Benchmark for TlYbS2 (R-3m)

Lattice constant c. Calculations give 20.15 Å with r2SCAN. Experiment gives 22.53 Å (alpha-NaFeO2 type) and 22.47 Å (trigonal alpha-NaFeO2 type, powder diffraction).

Lattice constant a. Calculations give 4.043 Å with r2SCAN. Measurements give 3.935 Å (trigonal alpha-NaFeO2 type, powder diffraction) and 4.01 Å (alpha-NaFeO2 type).